First-principles data

Crystal  Symmetry  Case  Theory  Remark  Result  measured
Rb$_{2}$InGaAs$_{2}$O  Cm, monoclinic  under 2 GPa pressure  PBEsol  doubtful  hole mass (harmonic mean over directions) 0.351 m_e  -
Ti$_{2}$FeIr$_{2}$CuGa$_{2}$  I$\bar{4}$, tetragonal  -  r²SCAN  -  density of states within about 0.4 eV of the Fermi level 0.362 states/eV per atom  -
PbGe$_{3}$C$_{2}$  P3m1, trigonal  (11$\bar{2}$0) plane strained biaxially by -2.25%  r²SCAN  -  volume 17 Å³/atom  -
BiOI  -  sheet  r²SCAN  -  calculated band gap 1.9 eV  -
Mg$_{2}$MnSe$_{3}$  Imm2, orthorhombic  under 2 GPa pressure  MS2  doubtful  hole mass (harmonic mean over directions) 0.527 m_e  -
Fe3Al2Si  P-3m1  -1% biaxial strain in the (0001) plane  PBEsol  -  lattice constant a 3.914 Å; lattice constant c 4.882 Å; density 6.400 g/cm³; mean distance to the nearest neighbour 2.386 Å; shortest distance from Si to its first shell of neighbours 2.382 Å; longest distance from Si to its first shell of neighbours 2.441 Å  -
K$_{3}$Ag$_{3}$SbAs  R3m, rhombohedral  under 6 GPa pressure  HSE06  -  lattice constant a 5.787 Å; lattice constant c 21.00 Å; density 5.214 g/cm³; mean distance to the nearest neighbour 2.844 Å; shortest distance from K to its first shell of neighbours 3.113 Å; longest distance from K to its first shell of neighbours 3.997 Å  -
alpha-MoB$_{2}$  P6/mmm, hexagonal  (11$\bar{2}$0) plane strained biaxially by -3%  PBEsol+DMFT  -  largest lasting moment of a d shell in the paramagnet 0.144 μB; largest instantaneous moment of a d shell 1.734 μB; mass enhancement of the quasiparticles 1.121  -
Cd3Zn2S3Te2  I-4m2  -  PET-OMAD-S (machine-learned potential)  -  volume 26 Å³/atom  -
CeYNi$_{2}$Bi$_{2}$  P$\bar{4}$m2, tetragonal  -  PBEsol  -  net magnetic moment 0.1 μB/atom  -
In4SnTe4  Pa-3  -  PBEsol  -  elastic constant C44 14.81 GPa; Poisson's ratio (Hill average) 0.380  -
AgCo4Ni3  P3m1  -0.75% biaxial strain in the (0001) plane  HSEsol  doubtful: the run may have ended in a false, metastable or unconverged electronic or spin state  net magnetic moment 1.3 μB/atom  -
AgZn$_{5}$  Cmmm, orthorhombic  uniaxial [010] strain of -2.25%, laterally clamped  MACE-MPA-0 (machine-learned potential)  -  energy relative to the unstrained cell 2.476 meV/atom; uniaxial stress, positive in tension -2.350 GPa  -
RuIrNi3Al5  P4mm  +2% biaxial strain in the (001) plane  SCAN  -  density of states within about 0.2 eV of the Fermi level 0.332 states/eV per atom  -
Ni2InSn  Ama2  at 4 GPa  MS0  -  density of states within about 0.2 eV of the Fermi level 0.463 states/eV per atom  -
TiCo$_{6}$Ge$_{6}$  P6/mmm, hexagonal  -0.75% [0001] uniaxial strain  HSE06  -  calculated band gap 0.0 eV  -
Mg2NCl  R-3m  -  PBEsol  -  volume 14 Å³/atom  -
VNi  R$\bar{3}$m, rhombohedral  -  RPA@PBEsol  doubtful: it includes the strain energy of another functional's geometry  energy relative to the CsCl type structure 42.82 meV/atom  -
Ta$_{4}$Ir$_{5}$Bi$_{5}$  I$\bar{4}$, tetragonal  -  mBJ  -  calculated smallest direct gap 1.247 eV  -
BaPbTe$_{2}$  P4/mmm, tetragonal  -  PET-OMAD-S (machine-learned potential)  -  shear modulus (Hill average) 16.56 GPa; Young's modulus (Hill average) 43.28 GPa; elastic constant C11 60.55 GPa; elastic constant C12 41.36 GPa; elastic constant C13 9.96 GPa; elastic constant C33 91.74 GPa  -
TiAgCuAl  F$\bar{4}$3m, cubic  -  HSE06  -  formation energy -0.1 eV/atom  -
Zr4Cr3C2N5  R3m  -  rMS-RPBEl  doubtful: it includes the strain energy of another functional's geometry  formation energy -0.9 eV/atom  -
C$_{4}$H$_{9}$N$_{7}$  P2$_{1}$/m, monoclinic  under 2 GPa pressure  MACE-MPA-0+D3(BJ) (machine-learned potential)  doubtful: it relaxed to a cell whose proportions differ from the given one's by over 8%  volume 9 Å³/atom  C4H9N7 (P21/m) at ambient pressure: volume = 9.42 Å³/atom (273 K, diffraction)
KCu3S2  R-3m  -  PBEsol  -  formation energy -0.3 eV/atom  -